{"compound": "SnHfO4", "space_group": "P-421m", "method": "DFT (r2SCAN)", "elastic constant C13 [GPa]": 159.6, "elastic constant C33 [GPa]": 440.2, "elastic constant C44 [GPa]": 106.5, "transverse speed of sound in a polycrystal [km/s]": 3.570, "elastic Debye temperature [K]": 514.0}
{"compound": "CaMnSb2 (calcium manganese antimonide)", "space_group": "No. 129", "method": "DFT (PBE)", "formation energy [eV per atom]": -0.5}
{"compound": "YAl2", "space_group": "Fd-3m", "method": "DFT (r2SCAN)", "formation energy [eV per atom]": -0.6, "measured": "formation enthalpy -160 kJ/mol (give or take 0.026, at 298 K, by high-temperature Calvet calorimetry)"}
{"compound": "ordered In0.5Al0.5P", "space_group": "No. 160", "system": "+2.4% [11-20] uniaxial strain, lateral dimensions fixed", "method": "DFT (r2SCAN)", "hole mass (harmonic mean over directions) [m_e]": 0.285, "energy relative to the unstrained cell [meV/atom]": 5.608, "uniaxial stress, positive in tension [GPa]": 3.190}
{"compound": "SrAl2ZrO6 (strontium aluminum zirconium oxide)", "space_group": "No. 123", "method": "DFT (PBEsol)", "volume [Å³ per atom]": 10}
{"compound": "Al2TaNbO8", "space_group": "Cm", "system": "+0.75% biaxial strain in the (001) plane", "method": "DFT (PBE)", "remark": "doubtful", "hole mass (harmonic mean over directions) [m_e]": 2.992}
{"compound": "thallium bromide (TlBr)", "system": "isolated sheet, +0.8% in-plane biaxial strain", "method": "DFT (PBE)", "remark": "without LO-TO splitting", "highest zone-center phonon frequency [cm⁻¹]": 108}
{"compound": "C14 Laves phase Re2Zr", "method": "PET-MAD-S 1.6 (machine-learned potential)", "formation energy [eV per atom]": -0.4}
{"compound": "YHfCu2Si4 (yttrium hafnium copper silicide)", "space_group": "No. 99", "method": "DFT-LDA", "remark": "doubtful: it includes the strain energy of another functional's geometry", "formation energy [eV per atom]": -0.5}
{"compound": "Zr3Ge3N8", "space_group": "No. 146", "method": "PBE0", "calculated smallest direct gap [eV]": 4.304}
{"compound": "ordered Zr0.5Ti0.5O2", "space_group": "No. 13", "system": "+2% isotropic strain within the (010) plane", "method": "DFT (r2SCAN)", "energy relative to the unstrained cell [meV/atom]": 6.222, "mean in-plane stress, positive in tension [GPa]": 3.862}
{"compound": "ordered Sc0.5In0.5N", "space_group": "No. 166", "method": "DFT (r2SCAN)", "hole mass (harmonic mean over directions) [m_e]": 0.426, "shear modulus (Hill average) [GPa]": 116.4, "Young's modulus (Hill average) [GPa]": 292.5, "elastic constant C11 [GPa]": 397.8, "elastic constant C12 [GPa]": 114.7}
{"compound": "CdCs2SeSO6", "space_group": "No. 160", "system": "at 3 GPa", "method": "DFT-LDA", "remark": "doubtful", "hole mass (harmonic mean over directions) [m_e]": 2.138}
{"compound": "HfNbO4", "space_group": "Pc", "method": "MACE-MPA-0 (machine-learned potential)", "shear modulus (Hill average) [GPa]": 85.58, "Young's modulus (Hill average) [GPa]": 227.0, "Poisson's ratio (Hill average)": 0.326, "longitudinal speed of sound in a polycrystal [km/s]": 6.285, "transverse speed of sound in a polycrystal [km/s]": 3.192, "elastic Debye temperature [K]": 478.1}
{"compound": "spinel zinc indate", "space_group": "No. 227", "system": "[111] axis strained uniaxially by +2%", "method": "DFT (r2SCAN)", "calculated smallest direct gap [eV]": 1.662}
{"compound": "Sn4C3Ge", "space_group": "R3m", "method": "DFT-LDA", "formation energy [eV per atom]": 0.8}
{"compound": "Al-W-Co compound AlWCo4", "space_group": "No. 216", "method": "DFT (PBEsol)", "density [g/cm³]": 10.81, "mean distance to the nearest neighbour [Å]": 2.422, "lattice constant a [Å]": 6.499, "mean distance from the Al site to its 16 nearest neighbours [Å]": 2.723}
{"compound": "In3GaTe2Se2", "space_group": "P3m1", "method": "HSE06@PBE", "calculated band gap [eV]": 0.8}
{"compound": "Cu2InGaO4", "space_group": "P-3m1", "method": "DFT (PBEsol)", "volume [Å³ per atom]": 12}
{"compound": "ordered Cs0.5Li0.5PbCl3", "space_group": "No. 123", "system": "at 4.5 GPa", "method": "DFT (PBE)", "change in volume [%]": -15.34}
{"compound": "SnSi2O6", "space_group": "No. 5", "system": "at 3 GPa", "method": "PBE0", "calculated band gap [eV]": 5.9}
{"compound": "WPb2TeO8", "space_group": "No. 82", "method": "SevenNet-0 (machine-learned potential)", "shear modulus (Hill average) [GPa]": 18.39, "Young's modulus (Hill average) [GPa]": 50.49, "elastic constant C11 [GPa]": 99.01, "elastic constant C12 [GPa]": 64.56, "elastic constant C13 [GPa]": 48.72, "elastic constant C33 [GPa]": 81.51}
{"compound": "Fe-Co-Pt-Ni compound FeCoPtNi", "space_group": "No. 47", "system": "at 3 GPa", "method": "DFT (PBE)", "lattice constant a [Å]": 3.620, "lattice constant b [Å]": 3.637, "lattice constant c [Å]": 3.725, "density [g/cm³]": 12.48, "mean distance to the nearest neighbour [Å]": 2.566, "shortest distance from Co to its first shell of neighbours [Å]": 2.566}
{"compound": "ordered W0.5Mo0.5O3", "space_group": "No. 35", "method": "DFT (PBEsol)", "remark": "doubtful", "hole mass (harmonic mean over directions) [m_e]": 1.789}
{"compound": "Ba2ScTaO6 (barium scandium tantalum oxide)", "space_group": "No. 123", "system": "-2.4% isotropic strain within the (001) plane", "method": "DFT (r2SCAN)", "volume [Å³ per atom]": 14}
{"compound": "GaAl2N3 (gallium aluminum nitride)", "space_group": "No. 21", "method": "DFT (r2SCAN)", "longest distance from Ga to its first shell of neighbours [Å]": 1.953}
{"compound": "Ta2NS", "space_group": "No. 38", "system": "[010] axis strained uniaxially by +1.2%", "method": "DFT (PBE)", "density of states within about 0.4 eV of the Fermi level [states/eV per atom]": 0.435}
{"compound": "rhombohedral barium titanate", "method": "rigid-ion Morse (force field)", "remark": "doubtful", "volume [Å³ per atom]": 13, "measured": "volume 12.84 Å³/atom (diffraction)"}
{"compound": "LiAgF4 (lithium silver fluoride)", "space_group": "No. 14", "method": "DFT (PBEsol)", "lattice constant a [Å]": 5.377, "lattice constant b [Å]": 7.388, "lattice constant c [Å]": 9.024, "density [g/cm³]": 3.946, "mean distance to the nearest neighbour [Å]": 1.913, "β of the conventional cell [°]": 116.4}
{"compound": "CrMoO3F2", "space_group": "No. 11", "method": "PBE+U", "formation energy [eV per atom]": -2.4}
{"compound": "ordered Hf0.5Zr0.5Se2", "system": "isolated sheet, uniaxially strained by +3% along a shortest lattice vector", "method": "DFT (r2SCAN)", "ionization potential [eV]": 5.8}
{"compound": "Au3Cd", "space_group": "Pm-3m", "system": "at 12 GPa", "method": "PET-OMAD-S (machine-learned potential)", "volume [Å³ per atom]": 16, "measured": "Au3Cd (P4/mmm) at ambient pressure: volume 17.46 Å³/atom (diffraction)"}